First-principles data

With r²SCANh, we obtain for KNiCl3 (Imma) a calculated minimum direct band gap of 3.33 eV and a ρ of 3.06 g/cm^3.
With DFT-HSE06, we obtain for TlCuS (Pnma) a calculated minimum direct band gap of 1.52 eV.
With DFT-HSE06, we obtain for orthorhombic AgCl2Cs a calculated minimum direct band gap of 4.13 eV, a ρ of 4.17 g/cm^3 and an energy above the convex hull of competing phases of 6 meV per atom.
With DFT-HSE06, we obtain for KAgPdBr6 (R3) a calculated minimum direct band gap of 1.58 eV.
Calculations on CsHS (P4/nmm) with DFT-HSE06 yield a calculated minimum direct band gap of 4.17 eV.
With DFT-HSE06, we obtain for BaF4Pd (Cmc2_1) a calculated minimum direct band gap of 3.86 eV.
Calculations on Cs2Pt (P6_3/mmc) with DFT-HSE06 yield a calculated minimum direct band gap of 2.60 eV.
Calculations on BN (Fmm2) with DFT-HSE06 yield a calculated minimum direct band gap of 5.94 eV. Experiment gives BN (hexagonal (layered), P63/mmc) a smallest direct gap of 6.42 eV (film, 300 K, photocurrent excitation spectroscopy).
Calculations on Br5IV2 (Cm) with r²SCAN+U yield a calculated minimum direct band gap of 1.07 eV.
With HSEsol, we obtain for LiNbSe2 (P6_3/mmc) a calculated minimum direct band gap of 1.83 eV and a ρ of 6.13 g/cm^3.
With DFT-HSE06, we obtain for rock-salt CsF a calculated minimum direct band gap of 7.53 eV.
Calculations on Tl2Ag2HfSe4 (C222) with DFT-HSE06 yield a calculated minimum direct band gap of 2.69 eV.